Computed values

Experiment gives HfPdSn (F-43m) a = 6.299 Å (diffraction). According to vdW-DF-cx, half-Heusler HfPdSn [F-43m] has a unit-cell parameter a of 6.285 angstrom.

According to PBE0, Tl2BiP2S7 [C2/c] has a unit-cell parameter a of 23.445 angstrom, a lattice parameter b of 6.787 angstrom, a c-axis lattice parameter of 19.239 angstrom and a beta of 120.15 °.

As measured, CoPt3 (Pm-3m) has a = 3.831 Å (Cu3Au (L1_2) type, ordered at 700 C). At the B3LYP level, CoPt3 [Pm-3m] shows a unit-cell parameter a of 3.952 angstrom.

Measurements on HoAu3 (Pmmn) find a = 4.966, b = 6.06, c = 5.086 Å (diffraction, on the paper's own axes). At the DFT (PBE) level, HoAu3 [Pmmn] shows a unit-cell parameter a of 5.030 angstrom, a lattice parameter b of 6.175 angstrom and a c-axis lattice parameter of 5.146 angstrom.

Experiment gives BaSnO3 (Pm-3m) a = 4.117 Å (cubic). At the r²SCAN+rVV10 level, cubic BaSnO3 [Pm-3m] shows a unit-cell parameter a of 4.118 angstrom.

When Cs2AgVS4 (Fddd) is measured, a = 5.846, b = 13.943, c = 24.241 Å (diffraction, on the paper's own axes). At the DFT (PBEsol) level, Cs2AgVS4 [Fddd] shows a unit-cell parameter a of 5.720 angstrom, a lattice parameter b of 13.947 angstrom and a c-axis lattice parameter of 23.974 angstrom.

In experiments on YSi (Cmcm), a = 4.25, c = 3.83 Å (on the paper's own axes). According to HSE06 hybrid DFT, CrB-type yttrium monosilicide [Cmcm] has a unit-cell parameter a of 4.277 angstrom, a lattice parameter b of 10.545 angstrom and a c-axis lattice parameter of 3.818 angstrom.

As measured, CrPt3 (Pm-3m) has a = 3.874 Å (quoted Cr-Cr distance along the cube edge). According to vdW-DF3-opt2, Cu3Au-type CrPt3 has a unit-cell parameter a of 3.889 angstrom.

According to r2SCAN meta-GGA, manganese metasilicate clinopyroxene has a unit-cell parameter a of 9.546 angstrom, a lattice parameter b of 9.273 angstrom, a c-axis lattice parameter of 5.328 angstrom and a beta of 102.35 °.

In the lab, CuInO2 (R-3m) shows a = 3.292, c = 17.388 Å (delafossite). At the rev-vdW-DF2 level, delafossite CuInO2 [R-3m] shows a unit-cell parameter a of 3.329 angstrom and a c-axis lattice parameter of 17.442 angstrom.

In the lab, NaClO3 (P213) shows a = 6.58 Å (G0_1 (NaClO3 type), diffraction). According to HSE06 hybrid DFT, cubic sodium chlorate has a unit-cell parameter a of 6.621 angstrom.

In experiments on Ba2HgS5 (Pnma), a = 12.19, b = 8.677, c = 8.371 Å (293 K, diffraction, on the paper's own axes). At the optB88-vdW level, Ba2HgS5 [Pnma] shows a unit-cell parameter a of 12.239 angstrom, a lattice parameter b of 8.653 angstrom and a c-axis lattice parameter of 8.372 angstrom.

At the DFT (PBE) level, K2Sn2S5 [C2/c] shows a unit-cell parameter a of 11.248 angstrom, a lattice parameter b of 8.019 angstrom, a c-axis lattice parameter of 11.723 angstrom and a beta of 108.08 °.

According to AM05, LiBH4 [Pnma] has a unit-cell parameter a of 7.573 angstrom, a lattice parameter b of 4.360 angstrom and a c-axis lattice parameter of 6.471 angstrom.

At the DFT (PBE) level, K3Ta2AsS11 [Cc] shows a unit-cell parameter a of 14.610 angstrom, a lattice parameter b of 12.985 angstrom, a c-axis lattice parameter of 9.714 angstrom and a beta of 98.85 °.

In the lab, CdSiP2 (I-42d) shows a = 5.678, c = 10.423 Å (tetragonal). At the r²SCAN+D4 level, cadmium silicon phosphide [I-42d] shows a unit-cell parameter a of 5.675 angstrom and a c-axis lattice parameter of 10.440 angstrom.